Computed values

When potassium titanium telluride (K2Ti5Te8) (Pm) is calculated with DFT (r2SCAN), the mass per unit volume is 5.25 g/cc, the cohesion energy is 3.81 eV per atom and the N(E_F) is 0.295 per eV per atom.
We ran r2SCAN+U+rVV10 on Fe2(SO4)2(OH)2·7H2O (P1) and found that its calculated electronic band gap is 2.8 eV.
When ZrAu2AsP (Pm) is calculated with r2SCAN+rVV10, the net magnetization is 0.0 μB/atom.
We ran r2SCAN+U on perovskite dysprosium chromite and found that its maximal altermagnetic spin-splitting energy is 0.11 eV, its mean altermagnetic band splitting is 0.021 eV and its energy of the lowest non-altermagnetic order relative to the lowest altermagnetic order is 3.3 meV per magnetic atom.
We ran r2SCAN+rVV10 on SnSb3Te (R-3m) and found that its volume is 32 Å3/atom.
We ran r2SCAN+U on Cr(BF4)F2 (P2/c) and found that its volume is 10 Å3/atom.
We ran DFT (r2SCAN) on Sr2VO4F (P-1) and found that its E_form is -3.3 eV per atom.
When CaScCF (R-3m) is calculated with DFT (r2SCAN), the E_form is -1.8 eV per atom.
We ran DFT (r2SCAN) on Zr2Nb(SO4)4F5 (P1) (no spin) and found that its mass per unit volume is 3.08 g/cc and its cohesion energy is 5.11 eV per atom.
When intermetallic HfZn3 (Pm-3m) is calculated with DFT (r2SCAN), the mass per unit volume is 9.74 g/cc, the cohesion energy is 2.91 eV per atom and the N(E_F) is 0.57 per eV per atom.
When LiCrBO3(OH) (Cc) is calculated with r2SCAN+U, the shear elastic modulus is 119 GPa and the E-modulus is 294 GPa.
We ran HSE06+D3 on rhodium molybdenum telluride (RhMo2Te4) (P1) and found that its E_form is -0.4 eV per atom.
We ran DFT (r2SCAN) on Fe3NS2 (Cmc21) and found that its shear elastic modulus is 29 GPa and its E-modulus is 78 GPa.
Experimentally, GaP (F-43m) has a cohesive energy of 165.6 kcal/mol (298 K) and a formation enthalpy of -24.8 kcal/mol (sphalerite, 298 K, from cell with red phosphorus, emf). When 3C-gallium phosphide is calculated with the RPA on formation and cohesion (on r2SCAN's orbitals), the E_coh (RPA) is 3.56 eV per atom and the RPA energy of formation ΔE_f is -0.53 eV per atom.
We ran DFT (r2SCAN) on Sr2SbF (R-3m) and found that its volume is 29 Å3/atom.
When LaYTiO5 (P21/c) is calculated with DFT (r2SCAN), the E_form is -3.7 eV per atom.
When SrBr2 (Pnma) is measured, the volume is 37.65 Å³/atom (diffraction). When strontium bromide (Pnma) is calculated with DFT (r2SCAN), the volume is 35 Å3/atom.
We ran r2SCAN+rVV10 on lithium mercury gallium sulfide (LiHg2GaS4) (I-4) and found that its shear elastic modulus is 19 GPa and its E-modulus is 51 GPa.
We ran r2SCAN with spin-orbit coupling on LiGeSe (C2/c) and found that its E_inv (r2SCAN, negative for inverted bands) is -0.03 eV.
We ran r2SCAN+rVV10 on ordered Sn0.75Ge0.25Te (Cm) and found that its mass per unit volume is 6.34 g/cc, its energy above the convex hull of competing phases is 18 meV/atom and its cohesion energy is 3.27 eV per atom.
When bismuth thorium protactinium oxide (BiThPaO6) (Imm2) (wavelength: 589) is calculated with HSE06 with independent particles, the α_HSE06(589 nm) is 0 per μm, the electronic contribution to the relative permittivity from HSE06 bands at the independent-particle level is 4.97 and the Abbe number ν_d calculated with HSE06 bands is 27.3.
In the lab, CdPo (F-43m) shows a density of 7.2 g/cm³ (sphalerite). We ran DFT (r2SCAN) on cadmium polonide (F-43m) and found that its mass per unit volume is 6.93 g/cc, its energy above the convex hull of competing phases is -220 meV/atom, its cohesion energy is 1.99 eV per atom and its N(E_F) is 0.00 per eV per atom.
We ran DFT (r2SCAN) on Y2MnFeCo2Si4 (P-4m2) and found that its stabilisation energy of spiral magnetic order with respect to the lowest-energy collinear order is 0.0 meV per magnetic atom, its magnitude of the spin-spiral wave vector q is 0 ° per nm and its angular deviation δθ from collinearity for the nearest twisted spin pair in the magnetic spiral is 0.00 deg.
We ran DFT (PBEsol) on barium copper titanium telluride (BaCuTiTe3) (Cmcm) and found that its volume is 27 Å3/atom.